r²SCAN+rVV10 gives CsAg2I3 [Pnma, no. 62] (remark: without LO-TO splitting) a highest phonon wavenumber at q = 0 (without LO–TO splitting) of 148 cm-1. r²SCAN gives KH2PO2 [C2/c, no. 15] (remark: without LO-TO splitting) a highest phonon wavenumber at q = 0 (without LO–TO splitting) of 2366 cm-1. r²SCAN+U gives BaLaCrO4 [I4mm, no. 107] (remark: without LO-TO splitting) a highest phonon wavenumber at q = 0 (without LO–TO splitting) of 565 cm-1. r²SCAN+U gives SrCoRuO6 [P312, no. 149] (remark: without LO-TO splitting) a highest phonon wavenumber at q = 0 (without LO–TO splitting) of 728 cm-1. r²SCAN+rVV10 gives SrAs3 [C2/m, no. 12] (remark: without LO-TO splitting) a highest phonon wavenumber at q = 0 (without LO–TO splitting) of 251 cm-1. r²SCAN+rVV10 predicts that SrLaAgS3 [Cmcm, no. 63] (remark: has imaginary modes; without LO-TO splitting) has a highest phonon wavenumber at q = 0 (without LO–TO splitting) of 280 cm-1. r²SCAN predicts that MgS [R3m] (remark: without LO-TO splitting) has a highest phonon wavenumber at q = 0 (without LO–TO splitting) of 400 cm-1. Measurements on MgS (Fm-3m) find a highest zone-centre phonon of 240 cm⁻¹ (infrared spectroscopy). r²SCAN gives CaMg2Al2N4 [Cm] (remark: without LO-TO splitting) a highest phonon wavenumber at q = 0 (without LO–TO splitting) of 795 cm-1. r²SCAN predicts that Zr2Ni2Sn [P4/mbm, no. 127] (remark: has imaginary modes; without LO-TO splitting) has a highest phonon wavenumber at q = 0 (without LO–TO splitting) of 251 cm-1. r²SCAN+rVV10 predicts that CaSc2Te4 [P2/m, no. 10] (remark: without LO-TO splitting) has a highest phonon wavenumber at q = 0 (without LO–TO splitting) of 257 cm-1. r²SCAN+rVV10 predicts that WMoTe2S2 [P-6m2, no. 187] (remark: without LO-TO splitting) has a highest phonon wavenumber at q = 0 (without LO–TO splitting) of 408 cm-1. r²SCAN+U gives Ta2MoO6 [P-31m, no. 162] (remark: without LO-TO splitting) a highest phonon wavenumber at q = 0 (without LO–TO splitting) of 714 cm-1.